| Formula | Space group | System | Functional | Remark | Result | experiment |
|---|---|---|---|---|---|---|
| YPt2Al3 | P6/mmm, No. 191 | - | r2SCAN | - | mean density of states in a window of roughly ±0.2 eV centred on EF 0.382 states/eV per atom; Drude ħω_p (rms average over x, y and z) 5.350 eV; ωp (basal plane) 5.099 eV; Drude ħω_p (c-axis component) 5.820 eV; ρ × λ (directional average) 13.30 10⁻¹⁶ Ω m²; ρ0λ within the basal plane 13.02 10⁻¹⁶ Ω m² | - |
| Li10N3Br | P-6m2, No. 187 | biaxially strained by +2% in the (0001) plane | r2SCAN | - | calculated smallest direct gap 2.197 eV | - |
| NbTiGe | I4/mmm, No. 139 | - | HISS | - | mean atomic volume 16 Å³ per atom | - |
| LaFeO3 | Imma, No. 74 | - | PBEsol | - | mean atomic volume 11 Å³ per atom | LaFeO3 (Pnma): volume 12.14 Å³/atom (275 K, diffraction) |
| Y2S2Te | P-3m1, No. 164 | - | PET-OMat-S (machine-learned potential) | - | arithmetic mean of the Voigt and Reuss shear moduli 21.75 GPa; Young's modulus (Voigt–Reuss–Hill average) 58.10 GPa; elastic stiffness constant C11 84.95 GPa; elastic stiffness constant C12 51.91 GPa; elastic stiffness constant C13 43.19 GPa; elastic stiffness constant C33 84.31 GPa | - |
| Fr2CdH4 | I4/mmm, No. 139 | +5.4% shear, axes [001] and [110] | r2SCAN | - | calculated smallest direct gap 2.169 eV | - |
| Pb4MgSe2Te3 | R3m, No. 160 | - | MACE-MPA-0 (machine-learned potential) | - | mean atomic volume 31 Å³ per atom | - |
| AlWN3 | Ama2, No. 40 | - | PBEsol | - | mean atomic volume 13 Å³ per atom | - |
| BaSrYAsO6 | F-43m, No. 216 | - | MACE-MPA-0 (machine-learned potential) | - | arithmetic mean of the Voigt and Reuss shear moduli 66.89 GPa; Young's modulus (Voigt–Reuss–Hill average) 172.0 GPa; elastic stiffness constant C11 252.5 GPa; elastic stiffness constant C12 74.24 GPa; elastic stiffness constant C44 55.12 GPa; Poisson's ratio (Hill) 0.286 | - |
| BaMgCu2 | R3m, No. 160 | - | WC | - | mean density of states in a window of roughly ±0.2 eV centred on EF 0.550 states/eV per atom; mean carrier speed at the Fermi energy 4.677 10⁵ m/s | - |
| Ge4Sn2S4TeSe | Cm, No. 8 | ε_biax = -1.5% in the (001) plane, all other strains zero | r2SCAN | doubtful: it relaxed to a cell whose proportions differ from the given one's by over 8%; without LO-TO splitting | maximum zone-center phonon frequency (no LO-TO splitting) 269 cm-1 | - |
| MgLi2SiSe4 | I-42m, No. 121 | - | PBEsol | - | Debye temperature from elastic constants 240.7 K | - |
| Ba2SrCl6 | P-62m | +3% shear strain between [1-100] and [0001] | r2SCAN+D3(BJ)-ATM | - | calculated band gap 4.9 eV | - |
| high-temperature hexagonal BaAl2O4 | - | +3.6% shear, axes [1-100] and [0001] | PBEsol | without LO-TO splitting | maximum zone-center phonon frequency (no LO-TO splitting) 926 cm-1 | - |
| Sr2Au2CoO2S2 | I4/mmm, No. 139 | - | optB88-vdW | - | mean density of states in a window of roughly ±0.2 eV centred on EF 0.471 states/eV per atom; spin polarisation near the Fermi level -79.69 %; maximum atom-resolved spin moment 1.940 μ_B | - |
| Cs2SrF4 | I4/mmm | -1% biaxial strain in the (001) plane | r2SCAN | - | cell parameter a 4.687 Å; unit cell dimension c 15.03 Å; volumetric mass density 4.319 g cm⁻³; average nearest-neighbor distance ⟨dNN⟩ 2.512 Å; shortest Cs–X distance (X in the first shell) 2.870 Å; longest Cs–neighbour distance in the first coordination sphere 2.870 Å | - |
| NaPS2 | C2/c | - | PBEsol | without LO-TO splitting | maximum zone-center phonon frequency (no LO-TO splitting) 466 cm-1 | - |
| Fe5Ga | Cmmm | +0.8% biaxial strain in the (001) plane | r2SCAN | - | mean atomic volume 12 Å³ per atom | - |
| Hf3TeSe | Cmcm | - | SCAN+rVV10 | - | ΔEf -0.8 eV/atom | - |
| La2CdO2 | I4/mmm | - | PET-OMat-S (machine-learned potential) | - | arithmetic mean of the Voigt and Reuss shear moduli 27.45 GPa; Young's modulus (Voigt–Reuss–Hill average) 69.05 GPa; elastic stiffness constant C11 102.6 GPa; elastic stiffness constant C12 43.36 GPa; elastic stiffness constant C13 27.62 GPa; elastic stiffness constant C33 54.16 GPa | - |
| InGa2AlN2As2 | Cm, No. 8 | - | SevenNet-0 (machine-learned potential) | doubtful: it relaxed to a cell whose proportions differ from the given one's by over 8% | mean atomic volume 18 Å³ per atom | - |
| rhombohedral ZnIn2S4 | R3m | - | optB88-vdW+U | - | mean atomic volume 23 Å³ per atom | volume 22.65 Å³/atom (diffraction) |
| ZrTaSi | I4/mmm | - | r2SCAN+SOC | - | mean density of states in a window of roughly ±0.4 eV centred on EF 0.478 states/eV per atom | - |
| MgHf2C | P6_3/mmc, No. 194 | same cell size and shape as MgTi2C | AM05+SOC | - | mean density of states in a window of roughly ±0.2 eV centred on EF 0.729 states/eV per atom | - |